Computed values

hexagonal SrAs2O6 (P6_3/mcm), (10-11)-oriented surface, 5.9-Å-thick slab
functional: DFT-r2SCAN
electron affinity (EA): 3.59 eV

monoclinic Bi3InSe6 (P2_1/m), (010)-oriented surface, 4.1-Å-thick slab
functional: N12
electron affinity (EA): 4.08 eV

monoclinic Pb3S2Se (C2/c), (010)-oriented surface, 19.0-Å-thick slab
functional: optB86b-vdW
electron affinity (EA): 4.34 eV

tetragonal In2GaAlTe4 (I-42m), (100)-oriented surface, 12.4-Å-thick slab
functional: DFT-PBEsol
electron affinity (EA): 4.77 eV

orthorhombic CdS (Pmmn), (010)-oriented surface, 6.4-Å-thick slab
functional: DFT-PBEsol
electron affinity (EA): 4.21 eV
experiment: CdS (P63mc): electron affinity 4.5 eV

trigonal In2Al2AsSb3 (P3m1), (11-20)-oriented surface, 11.0-Å-thick slab
functional: DFT-HSE06
electron affinity (EA): 3.71 eV

monoclinic Ga2AlB2P5 (Cm), (010)-oriented surface, 5.3-Å-thick slab
functional: DFT-r2SCAN
electron affinity (EA): 5.30 eV

WReS4, freestanding sheet
functional: DFT (LDA)
electron affinity (EA): 5.87 eV

tetragonal InAlBi2 (I-42d), (110)-oriented surface, 9.3-Å-thick slab
functional: LAK
electron affinity (EA): 3.70 eV

orthorhombic Ba2PdO3 (Immm), (001)-oriented surface, 13.2-Å-thick slab
functional: DFT-PBEsol
electron affinity (EA): 2.27 eV

hexagonal KZnSb (P6_3/mmc), (11-20)-oriented surface, 4.5-Å-thick slab
functional: DFT-PBEsol
electron affinity (EA): 2.32 eV

beta-InSe (P6_3/mmc), freestanding sheet, 1-layer-thick film
functional: DFT (LDA)
electron affinity (EA): 4.50 eV
experiment: InSe (layered, R3m): electron affinity 4.45 eV (few layers)

Ca4PBr5 (C2/m), (010) surface, 8.3 Å film
functional: DFT (LDA)
electron affinity (EA): 2.90 eV

monoclinic AsSeCl (C2/m), freestanding sheet, 1-layer-thick film
functional: rVV10
electron affinity (EA): 4.93 eV

orthorhombic SrMoO4 (Cmcm), (100)-oriented surface, 11.4-Å-thick slab
functional: vdW-DF-cx
electron affinity (EA): 3.33 eV

monoclinic Hf3Zr2SSe9 (Cm), freestanding sheet, 1-layer-thick film
functional: r²SCAN+D3(BJ)
electron affinity (EA): 5.06 eV